Computed values

Formula & Space group & Case & measured & Method & Remark & Result \\
\hline
monoclinic Co2Al3Ni3 & Pm & same cell size and shape as Co2Pd3Ni3 & - & r2SCAN+rVV10 & - & DOS within ~0.2 eV of EF 0.520 states/eV per atom; spin polarization near the Fermi level -35.67 %; max. atomic spin moment ms 1.737 μ_B \\
Au4Zn2Al & I4/mmm & +0.8% biaxial strain in the (001) plane & - & r2SCAN & - & DOS within ~0.2 eV of EF 0.277 states/eV per atom; average in-plane normal stress (+ tensile, − compressive) 0.493 GPa \\
α-cristobalite SiO2 & P41212 & - & C33 = 42.4 GPa (single crystal, Brillouin scattering), C44 = 67.2 GPa (single crystal, Brillouin scattering), Poisson's ratio = -0.16 (α-cristobalite, average over directions), Debye temperature = 475 K (cristobalite, low-temperature limit); SiO2 (amorphous): transverse speed of sound = 3.78 km/s (290 K); SiO2 (amorphous, fused quartz): longitudinal speed of sound = 5968 m/s & HSE06 & - & second-order elastic constant C33 48.29 GPa; second-order elastic constant C44 78.07 GPa; Poisson's ratio (Hill) -0.225; polycrystalline P-wave velocity 5.820 km/s; polycrystalline transverse sound velocity 4.478 km/s; elastic Debye temperature θD 576.3 K \\
trigonal Ba2PbS3 & P-3m1 & - & - & WC & doubtful & direction-averaged hole mass mh (harmonic mean) 0.453 mₑ \\
tetragonal Ti2Rh2In & P4/mbm & - & - & r2SCAN & - & DOS within ~0.2 eV of EF 0.738 states/eV per atom \\
C6H5PO3 & P21/m & at 1 GPa & - & r2SCAN0 & - & theoretical electronic band gap 4.34 eV \\
monoclinic MgCuF6 & C2/m & - & - & PBEsol & doubtful & DOS within ~0.2 eV of EF 0.430 states/eV per atom \\
Fe2AlB2 MAB phase & - & - & volume = 9.28 Å³/atom (diffraction) & PBEsol & - & volume 8.9 Å³ per atom \\
tetragonal TaTiCo2 & P4/mmm & - & - & PBEsol+DMFT & - & theoretical electronic band gap 0.00 eV \\
tetragonal SrLuFe2O5 & P4/mmm & - & - & PET-OMat-S (machine-learned potential) & - & volume 12.6 Å³ per atom \\
cinnabar-type mercury(II) selenide & P3_221 & pressure: 0.5 GPa & HgSe (F-43m) at ambient pressure: band gap = 0.0 eV (zero-gap material) & HSE06 & - & theoretical direct band gap 1.422 eV \\
trigonal Ce2GeCl2 & P-3m1 & - & - & r2SCAN+D3(BJ) & - & formation energy per atom -1.76 eV/atom \\
orthorhombic KTlAu2I4 & I222 & (010) in-plane biaxial strain of -2.4% & - & MN12-SX & - & theoretical electronic band gap 3.37 eV \\
orthorhombic Ba2ZnS3 & Pnma & (001) in-plane biaxial strain of +1.6% & unstrained Ba2ZnS3 (Pnma): band gap = 3.18 eV (powder, optical absorption spectrum) & evGW@r2SCAN & - & theoretical direct band gap 3.551 eV \\
B2SbAs & Cm & +2% uniaxial strain along [100] & - & GW (G₀W₀@r2SCAN) & - & theoretical electronic band gap 1.22 eV \\
tetragonal GeTiO3 & P4mm & - & - & HLE17 & - & onset of the high-absorption region (α ≥ 10/μm) 2.960 eV; reflectance R at λ = 589 nm 18.20 %; refractive index at a wavelength of 589 nm 2.488; imaginary part of the refractive index at 589 nm 0.000; refractive index at a wavelength of 193 nm 2.704; imaginary part of the refractive index at 193 nm 1.710 \\